Simulation summary

[r2SCAN+rVV10] polar o-Hf0.5Zr0.5O2 with 6.25% of the cations replaced by Ga and 1.56% of the O sites left vacant as compensation, (001) growth plane, +1% biaxial strain, disorder represented by a single quasi-random Hf15Zr15Ga2O63 supercell (remark: not checked against measurements): lattice constant a = 5.296 Å, lattice constant b = 5.077 Å, lattice constant c = 5.031 Å
[r2SCAN+rVV10] lutetium-doped GaN, hexagonal BN-like polymorph with planarity enforced, 8.33% cation-site doping, ε_xx = ε_yy = 0% referred to the wurtzite phase's (0001) plane, one SQS realization, Ga44Lu4N48 (remark: not checked against measurements): lattice constant a = 3.221 Å, lattice constant c = 5.069 Å
[PBEsol] rock salt-type Al0.67Sc0.33N:Y (2.08% of cations), 0 GPa, Al31Sc16YN48 quasirandom supercell, single configuration (remark: not checked against measurements): lattice constant a = 4.233 Å
[PBEsol] w-GaN:B with B at 2.08% of cation sites, 0 GPa, Ga47BN48 quasirandom supercell, single configuration (remark: not checked against measurements): lattice constant a = 3.169 Å, lattice constant c = 5.165 Å
[r2SCAN+rVV10] polar o-HfO2 with 6.25% of the cations replaced by Be and 3.12% of the O sites left vacant as compensation, 0 GPa, Hf30Be2O62 quasirandom supercell, single configuration (remark: not checked against measurements): lattice constant a = 5.210 Å, lattice constant b = 5.029 Å, lattice constant c = 5.047 Å
[PBEsol] rutile TiO2, (001) layer locked in plane to the WO2 lattice, I-4 space group, parent rutile cell with b ≥ a (remark: not checked against measurements): lattice constant a = 4.890 Å, lattice constant b = 4.890 Å, lattice constant c = 2.869 Å, volume per formula unit = 34.30 Å³
[r2SCAN+rVV10] layered hexagonal AlN co-doped with 4.17 cat% Ca and 2.08 cat% V, held flat, 0 GPa, Al45Ca2VN48 quasirandom supercell, single configuration (remark: not checked against measurements): lattice constant a = 3.319 Å, lattice constant c = 4.175 Å
[PBEsol] La-substituted anatase TiO2 with 2 La on the Ti sublattice and 1 vacancy on the O sublattice per 12 f.u., relaxed to zero stress, lowest-energy configuration sampled, SG P1, axes as in ideal anatase, a ≤ b (remark: not checked against measurements; the anatase cell is partly reconstructed): lattice constant a = 3.546 Å, lattice constant b = 3.681 Å, lattice constant c = 11.276 Å, volume per formula unit = 36.60 Å³, largest deviation of a cell angle from 90° = 4.2 degrees
[r2SCAN+rVV10] Mg and Sn co-doped wurtzite AlN (4.17% and 4.17% of cation sites, respectively), 0 GPa, Al44Mg2Sn2N48 quasirandom supercell, single configuration (remark: not checked against measurements): lattice constant a = 3.129 Å, lattice constant c = 5.011 Å
[PBEsol] Zr-substituted Pca2₁ HfO2, 75% of cation sites, 0 GPa, Zr24Hf8O64 quasirandom supercell, single configuration: lattice constant a = 5.250 Å, lattice constant b = 5.042 Å, lattice constant c = 5.063 Å
[r2SCAN+rVV10] a (110) superlattice of rutile TiO2 and HfO2, 3 and 1 cation planes in turn, stress-free, space group Pm, the ideal rutile cell's axes a ≤ b (remark: not checked against measurements; the rutile cell can't hold a distortion that may lower it): lattice constant a = 4.668 Å, lattice constant b = 4.668 Å, lattice constant c = 3.035 Å, volume per formula unit = 33.05 Å³, largest deviation of a cell angle from 90° = 1.2 degrees
[PBEsol] wurtzite Al0.67Sc0.33N with Y on 8.33% of the cation sites, (0001) film at -3% biaxial strain, one quasi-random Al28Sc16Y4N48 cell (remark: not checked against measurements): lattice constant a = 3.233 Å, lattice constant c = 5.190 Å
[LDA] w-AlN:La with La at 33.3% of cation sites, (0001) growth plane, +2% biaxial strain, disorder represented by a single quasi-random Al32La16N48 supercell (remark: not checked against measurements): lattice constant a = 3.414 Å, lattice constant c = 5.253 Å
[PBEsol] polar o-Hf0.5Zr0.5O2 with 18.8% of the cations replaced by Ga and 4.69% of the O sites left vacant as compensation, 0 GPa, Hf13Zr13Ga6O61 quasirandom supercell, single configuration (remark: not checked against measurements): lattice constant a = 5.211 Å, lattice constant b = 5.008 Å, lattice constant c = 5.054 Å
[PBEsol] nickel disilicide [No. 225]: lattice constant a = 5.390 Å [experiment: a = 5.406 Å (cubic)]
[r2SCAN] rock-salt palladium hydride (remark: the lattice has imaginary phonons at 295 K in one or more functionals): lattice constant a = 4.102 Å [experiment: a = 4.1 Å (NaCl type, approximate value)]
[r2SCAN+rVV10] boron-doped zinc blende GaN, 8.33 at.% on the cation sublattice, 0 GPa, Ga44B4N48 quasirandom supercell, single configuration (remark: not checked against measurements): lattice constant a = 4.417 Å
[PBEsol] anatase cell of 16 TiO2 units with Sc occupying 3 of the Ti sites and 1 of the interstitial sites, relaxed to zero stress, lowest-energy configuration sampled, SG P1, axes as in ideal anatase, a ≤ b (remark: not checked against measurements): lattice constant a = 3.830 Å, lattice constant b = 3.904 Å, lattice constant c = 9.569 Å, volume per formula unit = 35.78 Å³, largest deviation of a cell angle from 90° = 0.1 degrees
[RPBE] ZrTi2O [No. 65], cell edges c, a, b in order of increasing length: lattice constant a = 4.721 Å, lattice constant b = 8.483 Å, lattice constant c = 3.060 Å
[r2SCAN] polar Pca2₁ Hf0.5Zr0.5O2 with anion-site N at 3.12% and charge-compensating O vacancies at 1.56% of the O sites, 0 GPa, Hf16Zr16O61N2 quasirandom supercell, single configuration (remark: not checked against measurements): lattice constant a = 5.262 Å, lattice constant b = 5.053 Å, lattice constant c = 5.096 Å
[HSE06] Y/Ta co-substituted Pca2₁ ZrO2 (Y on 12.5% of cation sites, Ta on 12.5% of cation sites), 0 GPa, Zr24Y4Ta4O64 quasirandom supercell, single configuration (remark: not checked against measurements): lattice constant a = 5.281 Å, lattice constant b = 5.072 Å, lattice constant c = 5.102 Å
[r2SCAN] layered hexagonal GaN, held flat, with Ge substituted on 6.25% of cation sites and 2.08% of cation sites left vacant for charge compensation, 0 GPa, Ga44Ge3N48 quasirandom supercell, single configuration (remark: not checked against measurements): lattice constant a = 3.293 Å, lattice constant c = 4.762 Å
[PBEsol] Ce-substituted Pca2₁ Hf0.5Zr0.5O2, 6.25% of cation sites, (111) growth plane, -1% biaxial strain, disorder represented by a single quasi-random Hf15Zr15Ce2O64 supercell (remark: not checked against measurements): lattice constant a = 5.231 Å, lattice constant b = 5.049 Å, lattice constant c = 5.074 Å
[r2SCAN] w-GaN:Er with Er at 8.33% of cation sites, 0 GPa, Ga44Er4N48 quasirandom supercell, single configuration (remark: not checked against measurements): lattice constant a = 3.235 Å, lattice constant c = 5.221 Å
[LDA] perovskite SrTiO3 with 1 Sr replaced by La and 1 Ti by Al in a supercell of 4 formula units, lowest arrangement found, (001) film clamped to the lattice of LaNiO3, space group P2, pseudocubic axes a ≤ b (remark: not checked against measurements; for one orientation of the dopants): lattice constant a = 3.759 Å, lattice constant b = 3.759 Å, lattice constant c = 3.898 Å, volume per formula unit = 55.07 Å³, mean bond angle at the anions that join octahedra = 170.0 degrees
[PBEsol] alpha-Zr [P63/mmc]: lattice constant a = 3.185 Å, lattice constant c = 5.117 Å [experiment: a = 3.232, c = 5.148 Å (298 K)]
[LDA] perovskite-type BaTiO3, +1% biaxial strain in the (001) film plane, Amm2 symmetry, axes of the pseudocubic cell with a ≤ b (remark: not checked against measurements): lattice constant a = 3.987 Å, lattice constant b = 3.987 Å, lattice constant c = 3.907 Å, volume per formula unit = 62.12 Å³, mean bond angle at the anions that join octahedra = 173.3 degrees
[r2SCAN] RbAu5 [No. 191]: lattice constant a = 5.865 Å, lattice constant c = 4.439 Å [experiment: a = 5.762, c = 4.442 Å (diffraction)]
[PBEsol] TiO2 in the rutile structure with Y on 2 of the Ti sites and 1 O site left vacant in 8 formula units, most stable configuration found, (001)-oriented film, 0% in-plane biaxial strain, Imm2 symmetry, axes of the ideal rutile cell (a ≤ b) (remark: not checked against measurements): lattice constant a = 4.757 Å, lattice constant b = 4.757 Å, lattice constant c = 3.126 Å, volume per formula unit = 35.16 Å³, largest deviation of a cell angle from 90° = 6.3 degrees
[PBEsol] Sr3Ti2O7:Zr (Ruddlesden-Popper structure, 1 Zr in place of Ti per 2 f.u.), stress-free, space group C2, the ideal Ruddlesden-Popper cell's axes a ≤ b (remark: not checked against measurements; its symmetry isn't settled): lattice constant a = 3.920 Å, lattice constant b = 3.920 Å, lattice constant c = 20.577 Å, volume per formula unit = 158.11 Å³, mean bond angle at the anions that join octahedra = 170.8 degrees
[r2SCAN] Hf2Au [No. 139]: lattice constant a = 3.229 Å, lattice constant c = 11.678 Å [experiment: a = 3.231, c = 11.606 Å (X-ray powder diffraction)]
[r2SCAN+rVV10] layered hexagonal AlN co-doped with 4.17 cat% Ca and 2.08 cat% Ta, held flat, 0 GPa, Al45Ca2TaN48 quasirandom supercell, single configuration (remark: not checked against measurements): lattice constant a = 3.326 Å, lattice constant c = 4.184 Å